Computed values

| Formula | Space group | Case | Method | Remark | Result | experimental value |
|---|---|---|---|---|---|---|
| In2AlBAs4 | No. 38 | Ga substitutional on B, 1 in 4 | HSEsol | - | calculated largest gap near E_F 0.387 eV; calculated HOMO-LUMO gap 0.387 eV | - |
| beta-zinc diphosphide | No. 14 | Ni substitutional on P (site 3 of 4), 1 in 16 | HSE06 | - | calculated largest gap near E_F 0.562 eV; calculated HOMO-LUMO gap 0.000 eV | undoped ZnP2 (beta, monoclinic, P21/c): band gap 1.6 eV (exciton optical spectroscopy) |
| Ca3Mn2O7 | No. 36 | - | OFR2 | not the ground state | calculated largest gap near E_F 0.860 eV; calculated HOMO-LUMO gap 0.860 eV | band gap 1.29 eV (polycrystal, 295 K, diffuse reflectance) |
| YAlCO | No. 186 | - | B1WC | - | calculated largest gap near E_F 2.267 eV; calculated HOMO-LUMO gap 2.267 eV | - |
| Sr4RuGaO8 | Cmmm | neutral Sr vacancy (site 2 of 2), 28-atom cell | PBEsol | not the ground state | calculated largest gap near E_F 1.396 eV; calculated HOMO-LUMO gap 0.000 eV | - |
| Hf4SnS7Se3 | P3m1 | - | DD-r2SCANH | - | calculated largest gap near E_F 1.452 eV; calculated HOMO-LUMO gap 1.452 eV | - |
| CaLu2O4 | No. 63 | Sb substitutional on Ca, 1 in 4 | HSE06 | - | calculated largest gap near E_F 2.326 eV; calculated HOMO-LUMO gap 1.659 eV; total magnetization of the cell 1 Bohr magnetons; highest spin moment of any atom 0.178 Bohr magnetons | - |
| In3Ga3Al2P8 | No. 81 | neutral Al vacancy (site 2 of 2), 32-atom cell | HSE06 | - | calculated largest gap near E_F 1.804 eV; calculated HOMO-LUMO gap 0.000 eV | - |
| triclinic bismuth tantalate | - | Fe substitutional on Ta (site 1 of 2), 1 in 4 | PBEsol | doubtful: the cell isn't fully relaxed | calculated largest gap near E_F 0.559 eV; calculated HOMO-LUMO gap 0.559 eV | undoped BiTaO4 (P-1): band gap 2.77 eV (powder, UV-visible diffuse reflectance) |
| GaAl7P4As4 | No. 1 | - | vdW-DF3-opt2 | - | calculated largest gap near E_F 1.407 eV; calculated HOMO-LUMO gap 1.407 eV | - |
| MgZnS2 | No. 115 | As substitutional on S, 1 in 16 | r2SCANh | - | calculated largest gap near E_F 1.702 eV; calculated HOMO-LUMO gap 1.442 eV; total magnetization of the cell 1 Bohr magnetons; highest spin moment of any atom 0.391 Bohr magnetons | - |
| Ca3Al3Si2NbO14 | No. 150 | Pb substitutional on Al, 1 in 6 | WC | doubtful | calculated largest gap near E_F 1.980 eV | - |
| CdIn4Sb4Se | No. 8 | neutral Ar in an interstitial position, 30-atom cell | HSE06 | - | calculated largest gap near E_F 0.399 eV; calculated HOMO-LUMO gap 0.399 eV | - |
| NaAlSe2 | No. 12 | neutral Se-on-Na antisite, 48-atom cell | HSE06 | - | calculated largest gap near E_F 1.698 eV; calculated HOMO-LUMO gap 1.250 eV; total magnetization of the cell 1 Bohr magnetons; highest spin moment of any atom 0.413 Bohr magnetons | - |
| ScSbSe2Te | No. 1 | Cl substitutional on Te (next to 2 Sb and 1 Sc), 1 in 6 | HSE06+D3(BJ) | doubtful | calculated largest gap near E_F 0.503 eV | - |
| HgMgTe2 | No. 160 | neutral Te-on-Hg antisite, 28-atom cell | LDA | - | calculated largest gap near E_F 0.767 eV; calculated HOMO-LUMO gap 0.767 eV | - |
| TlBi2Cl7 | No. 2 | - | LDA | - | calculated largest gap near E_F 2.853 eV; calculated HOMO-LUMO gap 2.853 eV | - |
| Li2TaNbO6 | Pmm2 | P substituting for O (next to 1 Nb), 1 in 18 | PBEsol | doubtful | calculated largest gap near E_F 0.310 eV | - |
| Bi3SbSTe5 | Cm | neutral Te vacancy (site 5 of 5), 30-atom cell | LDA | - | calculated largest gap near E_F 0.270 eV; calculated HOMO-LUMO gap 0.270 eV | - |
| Sn2OF5 | No. 12 | Ge substitutional on Sn (site 1 of 3), 12.5% Ge | HISS | - | calculated largest gap near E_F 4.318 eV; calculated HOMO-LUMO gap 4.318 eV | - |
| anatase (titanium dioxide) | - | under -1% of biaxial strain in the (001) plane | PBE0 | - | calculated largest gap near E_F 4.511 eV; calculated HOMO-LUMO gap 4.511 eV | unstrained TiO2 (anatase, I41/amd): band gap 3.2 eV (bulk) |
| ZnSnSi2O7 | C2/c | neutral Sn interstitial, 44-atom cell | r2SCAN | - | calculated largest gap near E_F 1.896 eV; calculated HOMO-LUMO gap 1.896 eV | - |
| MgSiO3 post-perovskite | Cmcm | Pd substituting for Mg, 1 in 12 | HSE06 | - | calculated largest gap near E_F 3.174 eV; calculated HOMO-LUMO gap 3.174 eV; total magnetization of the cell 2 Bohr magnetons; highest spin moment of any atom 1.335 Bohr magnetons | undoped MgSiO3 (enstatite, Pbca): band gap 8.8 eV (300 K, normal-incidence specular reflectance) |
| monoclinic gallium(III) sulfide | - | Na substitutional on Ga (site 1 of 2), 4.17% Na | SCAN0 | - | calculated largest gap near E_F 3.181 eV; calculated HOMO-LUMO gap 3.181 eV | undoped Ga2S3 (Cc): band gap 3.2 eV |
| TiRuAl2 | No. 216 | Zr substitutional on Ti, 1 in 16 | WC | - | calculated largest gap near E_F 0.444 eV; calculated HOMO-LUMO gap 0.444 eV | - |
| In3GaP3As | No. 38 | Hg substitutional on Ga, 1 in 4 | HSE06 | - | calculated largest gap near E_F 0.875 eV; calculated HOMO-LUMO gap 0.000 eV | - |
| CdI2-type hafnium disulfide | - | Ni substitutional on Hf, 1 in 9 | HSE06 | - | calculated largest gap near E_F 1.157 eV; calculated HOMO-LUMO gap 1.157 eV | HfS2 (P-3m1): band gap 1.96 eV (n-type) |
| Cu2CdGeS3Te | No. 8 | Mn substitutional on Cu, 1 in 8 | HSE06 | doubtful: the moment doesn't fit the electron count, so bands are partly filled on this k-mesh | calculated largest gap near E_F 0.960 eV; calculated HOMO-LUMO gap 0.000 eV; total magnetization of the cell 4.75 Bohr magnetons; highest spin moment of any atom 4.370 Bohr magnetons | - |
| Ga6PAs2Sb3 | No. 8 | neutral Sb-on-As antisite (site 2 of 2), 36-atom cell | HSE06 | - | calculated largest gap near E_F 0.632 eV; calculated HOMO-LUMO gap 0.632 eV | - |
| CsAlH2 | No. 63 | - | r2SCAN+rVV10 | - | calculated largest gap near E_F 0.966 eV; calculated HOMO-LUMO gap 0.966 eV | - |
| Y3Sc2In3N8 | Cm | neutral N vacancy (site 8 of 8), 32-atom cell | r2SCAN | - | calculated largest gap near E_F 0.761 eV; calculated HOMO-LUMO gap 0.000 eV | - |
| KCa2O6I | No. 146 | Ba substitutional on K, 1 in 4 | HSE06 | - | calculated largest gap near E_F 4.078 eV; calculated HOMO-LUMO gap 0.000 eV | - |